Simulation summary

Sb [R-3m], started as P21/m
functional: MACE-MPA-0 (machine-learned potential)
remark: doubtful: it includes the strain energy of another functional's geometry
energy relative to the Pm-3m structure: -0.11 meV/atom

Sr2TiMnO6 [P4/mmm], under biaxial strain of +0.8% in the (001) plane
functional: DFT-PBEsol
remark: not the ground state; doubtful
density of states within about 0.2 eV of the Fermi level: 0.094 states/eV per atom
spin polarisation near the Fermi level: 96.93 %

CoBrCl, sheet, +1% biaxial strain in its plane
functional: DFT-PBEsol
largest spin moment on one atom: 2.440 μB
energy relative to the unstrained cell: 1.170 meV/atom
mean in-plane stress, positive in tension: 0.511 N/m

SrAlSi [P-6m2]
functional: PET-OMat-S (machine-learned potential)
volume: 25 Å³/atom

PdNb2S3Se3 [Cm], under uniaxial strain of +1.6% in the [010] direction
functional: vdW-DF2
density of states within about 0.2 eV of the Fermi level: 0.180 states/eV per atom
energy relative to the unstrained cell: 2.333 meV/atom
uniaxial stress, positive in tension: 1.870 GPa

KInS2 [R-3m], under biaxial strain of -0.75% in the (0001) plane
functional: MACE-MPA-0 (machine-learned potential)
volume: 24 Å³/atom
experiment: unstrained KInS2 (C2/c): volume = 27.91 Å³/atom (diffraction)

LaYTi2O6 [P4/mmm], lattice fixed to that of LaYAl2O6
functional: DFT-PBEsol
computed band gap: 0.0 eV

zinc-blende MgO
functional: rSCAN
volume: 12 Å³/atom
experiment: MgO (Fm-3m): volume = 9.35 Å³/atom (300 K, diffraction)

Cs2NaMnF6 [Fm-3m]
functional: WC
net moment: 0.4 μB/atom

PbO, isolated sheet
functional: DFT-PBE
computed band gap: 2.4 eV

AsMnSe3 [C2/m]
functional: DFT (LDA)
largest spin moment on one atom: 2.514 μB

Ga6Al2TeSe7 [P3m1], under biaxial strain of +1% in the (10-10) plane
functional: PBEsol+D3(BJ)
computed smallest direct gap: 0.477 eV

Sb2SeTe2, sheet, +3% uniaxial strain along a shortest lattice vector, other dimensions held
functional: DFT-PBE
hole mass (harmonic mean over directions): 0.436 m_e
energy relative to the unstrained cell: 5.325 meV/atom
uniaxial stress, positive in tension: 1.827 N/m

1T-HfS2 [P-3m1], +1.5% biaxial strain in the (0001) plane
functional: MACE-MPA-0+D3(BJ) (machine-learned potential)
remark: without LO-TO splitting
top optical phonon: 325 cm-1
experiment: unstrained HfS2 (1T, P-3m1): highest zone-centre phonon = 340.2 cm⁻¹ (300 K, Raman scattering)

LaNbO3 [Pm-3m]
functional: DFT (LDA)
density of states within about 0.2 eV of the Fermi level: 0.495 states/eV per atom

MnSnTa2O8 [C2/m], +2.4% biaxial strain in the (100) plane, other dimensions held
functional: DFT-PBEsol
net moment: 0.4 μB/atom

PbSeO3, isolated sheet, biaxially strained in plane by +3%
functional: PBE0@PBE
computed smallest direct gap: 5.632 eV

ZrTa2N3 [C2/m], under uniaxial strain of +1.5% in the [001] direction
functional: DFT-PBE
longest distance from Ta to its first shell of neighbours: 2.249 Å
mean transverse strain: -0.484 %

LuAl3O6 [R3]
functional: PBEsol+D3(BJ)
mean electron mass: 0.40 m_e

TaSeS [P-6m2]
functional: MACE-MPA-0 (machine-learned potential)
remark: doubtful: it includes the strain energy of another functional's geometry
energy of formation: -0.9 eV/atom

Sc2GeSb2Se7 [P-3m1]
functional: rev-vdW-DF2
volume: 25 Å³/atom

CdZnSSe [R3m], -0.5% biaxial strain in the (0001) plane
functional: DFT-PBEsol
lattice constant a: 3.996 Å
lattice constant c: 20.20 Å
density: 5.152 g/cm³
mean distance to the nearest neighbour: 2.433 Å
shortest distance from Zn to its first shell of neighbours: 2.400 Å
longest distance from Zn to its first shell of neighbours: 2.429 Å

AlHf2NbO8 [Cmm2]
functional: PET-OMat-S (machine-learned potential)
remark: without LO-TO splitting
top optical phonon: 793 cm-1

FeSe [R-3m]
functional: SevenNet-0 (machine-learned potential)
remark: doubtful: it relaxed to a cell whose proportions differ from the given one's by over 8%
volume: 15 Å³/atom
experiment: FeSe (P4/nmm): volume = 19.66 Å³/atom (295 K, diffraction)

In2Ga3AlN6 [P3m1]
functional: SevenNet-0 (machine-learned potential)
bulk modulus: 162 GPa

Mg5Cd3S8 [P222]
functional: WC
volume: 24 Å³/atom

Gd2MnGa8 [P4/mmm]
functional: PBE+U
computed gap between filled and empty bands at the mesh's k-points, which can be wider than the band gap (0 if under 0.1 eV): 0.00 eV

SrLaCu10 [P6/mmm]
functional: DFT-r2SCAN
density of states within about 0.4 eV of the Fermi level: 0.467 states/eV per atom

Au2SiS3 [Cc]
functional: PET-OMat-S (machine-learned potential)
lowest optical phonon at the zone centre (negative if imaginary): 20.37 cm⁻¹

KTiOSe [Pmm2], under biaxial strain of -1.5% in the (100) plane
functional: DFT-PBE
net moment: 0.2 μB/atom

Cd4S3Te [Amm2], under biaxial strain of +2% in the (010) plane
functional: DFT-PBE
longest distance from S to its first shell of neighbours: 2.661 Å
strain normal to the (010) plane: -1.748 %

NbCu [P4/mmm]
functional: DFT-r2SCAN
elastic constant C13: 137.7 GPa
elastic constant C33: 246.9 GPa
elastic constant C44: 105.1 GPa
Poisson's ratio (Hill average): 0.358
longitudinal speed of sound in a polycrystal: 5.301 km/s
transverse speed of sound in a polycrystal: 2.494 km/s